DFT results

crystal  space group  system  functional  remark  result  experiment
ordered AlP$_{0.5}$As$_{0.5}$  R3m, no. 160  (0001)-plane biaxial strain: +3.6%, cell clamped out of plane  PBEsol  -  lowest zone-center optical phonon frequency (negative if imaginary) 91.39 cm⁻¹; orientationally averaged electronic relative permittivity ε$_{r}$,∞ 9.258  -
MgSrTe$_{4}$  P2$_{1}$/c, no. 14  -  PBE  -  lowest zone-center optical phonon frequency (negative if imaginary) 20.12 cm⁻¹  -
olivine LiFeAsO4  Pnma  -  MACE-MPA-0 (machine-learned potential)  -  lowest zone-center optical phonon frequency (negative if imaginary) 37.58 cm⁻¹  -
NiCo$_{2}$Ir  P4/mmm, no. 123  P = 4 GPa  PBE  -  lowest zone-center optical phonon frequency (negative if imaginary) 121.9 cm⁻¹  -
HfTi$_{2}$CN$_{2}$  P3m1, no. 156  -  PET-OMAD-S (machine-learned potential)  -  lowest zone-center optical phonon frequency (negative if imaginary) 92.20 cm⁻¹  -
ordered InP$_{0.5}$As$_{0.5}$  P$\bar{4}$m2, no. 115  -0.8% isotropic strain within the (110) plane  LDA  -  lowest zone-center optical phonon frequency (negative if imaginary) 55.60 cm⁻¹  -
AlBAs$_{2}$  R3m, no. 160  +3% uniaxial deformation along [0001], cell otherwise fixed  LDA  -  lowest zone-center optical phonon frequency (negative if imaginary) 90.90 cm⁻¹  -
TaSe2  -  sheet  r2SCAN  -  lowest zone-center optical phonon frequency (negative if imaginary) 135.2 cm⁻¹  -
Al$_{2}$CoNi  P4/mmm, no. 123  -  PBEsol  -  lowest zone-center optical phonon frequency (negative if imaginary) 186.6 cm⁻¹  -
AlScCu$_{2}$O$_{4}$  P$\bar{3}$m1, no. 164  -  SevenNet-l3i5+D3(BJ) (machine-learned potential)  -  lowest zone-center optical phonon frequency (negative if imaginary) 56.56 cm⁻¹  -
CaBaAsI  Pmm2, no. 25  -  PET-OMat-S (machine-learned potential)  -  lowest zone-center optical phonon frequency (negative if imaginary) 24.16 cm⁻¹  -
GdPtHgCd  F-43m  -  SevenNet-l3i5 (machine-learned potential)  -  lowest zone-center optical phonon frequency (negative if imaginary) 48.81 cm⁻¹  -
L12 PdCu3  Pm-3m  +2% biaxial strain in the (001) plane  MEAM (force field)  -  lowest zone-center optical phonon frequency (negative if imaginary) 111.0 cm⁻¹  -
ZnSiSb$_{2}$  P4/mmm, no. 123  -  MACE-MPA-0 (machine-learned potential)  doubtful: it relaxed to a cell whose proportions differ from the given one's by over 8%  lowest zone-center optical phonon frequency (negative if imaginary) -25.12 cm⁻¹  -
ε-iron monosilicide  P2$_{1}$3, no. 198  +0.8% [001] uniaxial strain  CHGNet 0.3.0 (machine-learned potential)  -  lowest zone-center optical phonon frequency (negative if imaginary) 45.32 cm⁻¹  -
NbTiSi2  P-6m2  -  PET-MAD-S 1.6 (machine-learned potential)  -  lowest zone-center optical phonon frequency (negative if imaginary) 161.1 cm⁻¹  -
macedonite (PTO)  -  -1.5% isotropic strain within the (001) plane  PBEsol  -  lowest zone-center optical phonon frequency (negative if imaginary) 99.28 cm⁻¹; orientationally averaged electronic relative permittivity ε$_{r}$,∞ 6.809; mean long-wavelength refractive index 2.609; double refraction (n$_{e}$ − n$_{o}$) -0.100  unstrained PbTiO3 (P4mm): electronic permittivity 6.25, refractive index 2.668 (ceramic, at 633 nm, 300 K, ellipsometry)
GeSi$_{13}$  Cm, no. 8  -  Tersoff (force field)  -  lowest zone-center optical phonon frequency (negative if imaginary) 122.5 cm⁻¹  -
MnNbSn2  P21  -  PET-OMat-S (machine-learned potential)  -  lowest zone-center optical phonon frequency (negative if imaginary) 59.10 cm⁻¹  -
Al$_{2}$InYN$_{4}$  Pmm2, no. 25  -  PET-MAD-S 1.6+D3(BJ) (machine-learned potential)  -  lowest zone-center optical phonon frequency (negative if imaginary) -244.9 cm⁻¹  -
indium monotelluride  P$\bar{6}$m2, no. 187  -0.75% isotropic strain within the (0001) plane  PET-OMat-S+D3(BJ) (machine-learned potential)  -  lowest zone-center optical phonon frequency (negative if imaginary) 18.58 cm⁻¹  -
β-indium monoselenide  -  +1.6% isotropic strain within the (0001) plane  PBE+D3  -  lowest zone-center optical phonon frequency (negative if imaginary) 19.74 cm⁻¹  -
ordered Cd$_{0.5}$Zn$_{0.5}$Se$_{0.5}$Te$_{0.25}$S$_{0.25}$  P3m1, no. 156  with the lattice vectors of Hg$_{2}$Zn$_{2}$Se$_{2}$TeS  r2SCAN  -  lowest zone-center optical phonon frequency (negative if imaginary) 28.99 cm⁻¹  -
aluminum nitride  P6$_{3}$/mmc, no. 194  -  rev-vdW-DF2  -  lowest zone-center optical phonon frequency (negative if imaginary) -42.22 cm⁻¹  -